Within r2SCAN, Zr4MnBi2 [I4/mcm] is found to have an average volume per atom of 23.9 Å³ per atom.
Ca2InOsO6 [P21/c] was studied in r2SCAN, where its average volume per atom equals 12.2 Å³ per atom.
Within PBEsol, NbCoGe [Pnma] is found to have an average volume per atom of 13.7 Å³ per atom.
lithium cadmium borate [P-1] was studied in HSE06+D3, where its average volume per atom equals 10.7 Å³ per atom. Experimentally, it has a volume of 10.99 Å³/atom (diffraction).